LaIr<sub>3</sub>Pt<sub>2</sub> in P6/mmm by r2SCAN => electronic DOS in a window of about ±0.2 eV centered on the Fermi energy 0.785 states/eV per atom, G<sub>VRH</sub> 96.89 GPa, modulus of elasticity (Hill average) 254.3 GPa, C<sub>11</sub> 327.2 GPa, C<sub>12</sub> 171.6 GPa, C<sub>13</sub> 152.0 GPa
marcasite-type RuAs2 in Pnnm, +1% uniaxial strain along [001] by PBEsol+DMFT => largest long-lived d-shell local moment in the paramagnetic state 0.018 μB, maximum instantaneous local moment of a d shell 1.425 μB
Ba<sub>2</sub>CaMgC<sub>4</sub>O<sub>12</sub> in Pm by PBEsol => ΔH<sub>f</sub> -2.27 eV/atom
CdAs<sub>2</sub> in I4<sub>1</sub>22 by r2SCAN => mean atomic volume 25.4 Å³/atom
CrCo<sub>5</sub> in P-62m, lattice parameters set to CrIr<sub>5</sub> values by HISS => electronic DOS in a window of about ±0.2 eV centered on the Fermi energy 0.264 states/eV per atom, spin polarization near the Fermi level 36.55 %, maximum local spin moment 3.855 μB
Hf2NbZn in P4/mmm by PET-OMAD-S (machine-learned potential) => mean atomic volume 18.5 Å³/atom
Sc4Sb2AsTe in Cmmm, on the lattice of Sc4Bi2AsTe by HSE06 => lowest zone-center optical phonon frequency (negative if imaginary) 73.18 1/cm
Ba<sub>2</sub>GaNbO<sub>6</sub> in Fm-3m, -1.5% (111) biaxial strain by r2SCAN+D3(BJ)-ATM => lowest zone-center optical phonon frequency (negative if imaginary) 131.5 1/cm, direction-averaged optical dielectric constant 4.704, isotropically averaged refractive index n(λ → ∞) 2.169, birefringence n<sub>∥</sub> − n<sub>⊥</sub> relative to the optic axis 0.012
HfSe<sub>3</sub> in P2<sub>1</sub>/m, +1.5% axial strain in the [010] direction by HSE06+D3(BJ) => computed E<sub>gap</sub> 0.73 eV; vs expt.: unstrained HfSe3 (P21/m): band gap = 1.02 eV
CdVO3 in Cmcm by PBEsol => lowest zone-center optical phonon frequency (negative if imaginary) 60.72 1/cm
GaAl4P5 in R3m by r2SCAN (remark: doubtful) => lattice thermal conductivity in the c direction at 300 K 30.83 W/(m K)
ZnCd5S4Te2 in P1 by r2SCAN => computed smallest direct gap 0.990 eV
4H-SiC by HSE06 => computed E<sub>gap</sub> 3.17 eV; vs expt.: band gap = 3.26 eV (4H, indirect)
VMoC in P31m by HSE06 => computed E<sub>gap</sub> 0.00 eV; vs expt.: VMoC (hexagonal): band gap = 0 eV (a metal, no gap)
HfZrPt<sub>2</sub>Ga<sub>4</sub> in Amm2 by MACE-MPA-0 (machine-learned potential) => bulk elastic modulus 151 GPa
Zr<sub>4</sub>AuAg in P4/mmm by optB86b-vdW => electronic DOS in a window of about ±0.2 eV centered on the Fermi energy 0.614 states/eV per atom
Cu2IrAg in P4/mmm by PBEsol => electronic DOS in a window of about ±0.2 eV centered on the Fermi energy 0.581 states/eV per atom, C<sub>11</sub> 347.6 GPa, C<sub>12</sub> 56.58 GPa, C<sub>13</sub> 182.8 GPa, C<sub>33</sub> 284.8 GPa, C<sub>44</sub> 110.7 GPa
HfMn<sub>2</sub>O<sub>6</sub> in P-31m by LDA (VWN) (remark: not the ground state) => maximum local spin moment 2.532 μB
BN in P-6m2, -3% axial strain in the [1-100] direction by r2SCAN+rVV10 (remark: doubtful) => c-axis lattice parameter 6.499 angstrom; vs expt.: unstrained BN (α, hexagonal, P-6m2): a = 2.504, c = 6.661 Å
TaAu<sub>2</sub> in P6<sub>3</sub>/mmc, lattice parameters set to TaRh<sub>2</sub> values by HISS+SOC => computed E<sub>gap</sub> 0.00 eV
H<sub>2</sub>AlBr<sub>5</sub> in P1 by MGGAC => electron band mass 0.50 m0
BaNi3Li2 in P6/mmm, on the lattice of BaNi3Zn2 by LAK => magnetic moment per atom 0.04 μ_B/atom
La3YBi4 in Cmmm by r2SCAN => mean atomic volume 35.6 Å³/atom
Al<sub>2</sub>PAs in P2<sub>1</sub>/m by GAM => bulk elastic modulus 65 GPa
RuAl in I41/amd, on the lattice of RuPt by r2SCAN => average nearest-neighbor distance 2.719 angstrom, avg. NN distance at the Al site (12 neighbors) 2.727 angstrom
GeH<sub>3</sub>Cl in Cmc2<sub>1</sub> by rev-vdW-DF2 (remark: without LO-TO splitting) => highest optical phonon frequency at Γ 2113 1/cm
Zr<sub>2</sub>VN<sub>3</sub> in Immm by MACE-MPA-0 (machine-learned potential) => ΔH<sub>f</sub> -1.45 eV/atom
SiGeS2Se2 in P-3m1 by rVV10 => mean atomic volume 21.3 Å³/atom
Li<sub>2</sub>TiO<sub>3</sub> in Imm2 by r2SCAN (remark: doubtful) => electron band mass 1.03 m0
LaYCu<sub>2</sub>S<sub>4</sub> in P-3m1, +1.5% (11-20) biaxial strain by r2SCAN => lowest zone-center optical phonon frequency (negative if imaginary) 11.73 1/cm, direction-averaged optical dielectric constant 5.087, isotropically averaged refractive index n(λ → ∞) 2.255
Sn<sub>4</sub>S<sub>3</sub>Te in C2/m by PET-OMAD-S (machine-learned potential) => G<sub>VRH</sub> 24.36 GPa, modulus of elasticity (Hill average) 63.33 GPa, Poisson's ratio ν<sub>H</sub> in the Hill approximation 0.300, aggregate compressional wave velocity V<sub>P</sub> 3.861 km s⁻¹, aggregate shear-wave velocity V<sub>S</sub> 2.064 km s⁻¹, Debye characteristic temperature from elastic data 233.6 K
ScTiCu2 in Pmma by SevenNet-l3i5 (machine-learned potential) (remark: doubtful) => lowest zone-center optical phonon frequency (negative if imaginary) 130.4 1/cm